Simulation summary

| compound | symmetry | system | method | remark | cell volume per atom [Å³/atom] | experiment |
|---|---|---|---|---|---|---|
| CuInI4 | I-4, tetragonal | - | PBEsol | - | 37 | - |
| chalcopyrite ZnSnN2 | - | (001) in-plane biaxial strain of +0.5% | PBEsol | - | 13 | - |
| Mn2VO4 | C2/m, monoclinic | - | HSE06 | not the ground state | 12 | - |
| GaAsO3 | R3m, rhombohedral | - | LDA | - | 12 | - |
| V2Sn | I4/mmm | - | rVV10 | - | 16 | - |
| BeHg4STe4 | Imm2, orthorhombic | - | r2SCANh | - | 30 | - |
| IrAgCuAl | F-43m | - | r2SCAN+rVV10 | - | 14 | - |
| Ce3GaN | Pm-3m, cubic | - | HSE06 | doubtful | 25 | - |
| GaAl3As3Sb | P3m1, trigonal | (0001) in-plane biaxial strain of +2.4% | r²SCAN | - | 25 | - |
| calcite CaCO3 | R-3c, rhombohedral | - | SCAN+rVV10 | - | 12 | volume = 12.29 Å³/atom (298 K, diffraction) |
| YSeO | Cmce, orthorhombic | - | SG4 | - | 17 | - |
| NbCu | P4/mmm, tetragonal | - | LDA | - | 14 | - |
| IrRhZnAl | F-43m, cubic | (110) in-plane biaxial strain of -1.6% | HSE06 | - | 13 | - |
| rock-salt MgSe | Fm-3m, cubic | - | PBEsol | - | 20 | - |
| Sc2BiSe | R-3m, rhombohedral | - | HSE06 | - | 23 | - |
| CdIn2GeAs4 | I-42m | - | HSE06 | - | 27 | - |
| La2AgAuIn2Ga4 | C2, monoclinic | - | SevenNet-0 (machine-learned potential) | - | 23 | - |
| AuSn2In | P4/mmm, tetragonal | - | PET-MAD-S 1.6 (machine-learned potential) | - | 24 | - |
| In2Al2PSbAs2 | Pm, monoclinic | - | HSE06 | - | 26 | - |
| Cd4Hg3S6Se | R3m | at 4 GPa | HSE06 | - | 25 | - |
| Mg2AuZn3 | R-3m | - | r2SCAN+SOC | - | 16 | - |
| PtMn | P4/mmm | +1.5% biaxial strain in the (110) plane | PBEsol | - | 14 | unstrained PtMn (P4/mmm): volume = 14.66 Å³/atom (diffraction) |
| SrLa2Cu | P4mm, tetragonal | - | PBEsol+D3(BJ) | - | 28 | - |
| arsenopyrite-type FeSbS | - | - | PBEsol | - | 16 | volume = 16.63 Å³/atom (diffraction) |